DFT results

formula & symmetry & system & method & result & measured \\
\hline
LiMnPO5 & P-1 & Si substituting for P, 1 in 4 & DFT-HSE06 & lattice constant a 5.115 Å; lattice constant b 5.183 Å; lattice constant c 6.920 Å; mean distance from the doped site to its 4 nearest neighbours 1.623 Å; change in volume per atom 1.655 % & - \\
trigonal Ni$_2$In$_3$ & P-3m1 & Ti substitutional on In (11-fold site), 1/18 substitution & DFT-r2SCAN & lattice constant a 4.374 Å; lattice constant c 5.276 Å; mean distance from the doped site to its 11 nearest neighbours 2.813 Å; change in volume per atom -0.618 % & - \\
Li4SrAs2 & R-3m & Si substituting for As, 1 in 14 & DFT-r2SCAN & lattice constant a 4.402 Å; lattice constant c 24.13 Å; mean distance from the doped site to its 7 nearest neighbours 2.682 Å; change in volume per atom 0.385 % & - \\
orthorhombic BaNiGa$_2$ & Cmcm & - & DFT-r2SCAN & lattice constant a 4.090 Å; lattice constant b 12.08 Å; lattice constant c 7.105 Å; density 6.350 g/cm³; mean distance to the nearest neighbour 2.642 Å; shortest distance between two atoms 2.454 Å & - \\
Zr4Ti3N7 & P-1 & - & DFT-r2SCAN & lattice constant a 3.137 Å; lattice constant b 7.056 Å; lattice constant c 7.704 Å & - \\
stannite Cu$_2$CdSnS$_4$ & I-42m & Er substitutional on Cd, 1/4 substitution & DFT-PBEsol & lattice constant a 5.584 Å; lattice constant c 10.77 Å; mean distance from the doped site to its 4 nearest neighbours 2.627 Å; change in volume per atom 1.401 % & - \\
cubic Fe$_3$Ge & Pm-3m & - & DFT-PBEsol & lattice constant a 3.597 Å; density 8.568 g/cm³; mean distance to the nearest neighbour 2.544 Å; shortest distance between two atoms 2.544 Å & a = 3.66 Å (cubic L1_2 (ε1)) \\
tetragonal IrIn$_6$ & P4/mmm & Cd substitutional on In (site 1 of 3), 1/24 substitution & DFT-r2SCAN & lattice constant a 4.579 Å; lattice constant c 8.001 Å; mean distance from the doped site to its 12 nearest neighbours 3.289 Å; change in volume per atom -0.524 % & - \\
orthorhombic La$_2$Pt$_4$PdGa$_3$ & C222 & Sn substitutional on Ga (8-fold site), 1/9 substitution & DFT-r2SCAN & lattice constant a 5.846 Å; lattice constant b 5.854 Å; lattice constant c 11.47 Å; mean distance from the doped site to its 8 nearest neighbours 2.885 Å; change in volume per atom 1.064 % & - \\
Cr3Si-type Mo$_3$Pt & - & Au substitutional on Pt, 1/8 substitution & DFT-r2SCAN & lattice constant a 4.990 Å; mean distance from the doped site to its 12 nearest neighbours 2.805 Å; change in volume per atom 0.306 % & - \\
cubic K$_2$MnCl$_6$ & Fm-3m & - & DFT-r2SCAN & lattice constant a 9.695 Å; density 2.521 g/cm³; mean distance to the nearest neighbour 2.534 Å; mean distance from Cl to its nearest neighbour 2.278 Å & a = 9.645 Å (diffraction), density = 2.56 g/cm³ (K2PtCl6 type, powder, X-ray density) \\
rhombohedral MgY$_4$AuZn$_2$ & R-3m & Mn substitutional on Mg, 1/4 substitution & DFT-r2SCAN & lattice constant a 5.109 Å; lattice constant c 25.11 Å; mean distance from the doped site to its 14 nearest neighbours 3.309 Å; change in volume per atom -0.690 % & - \\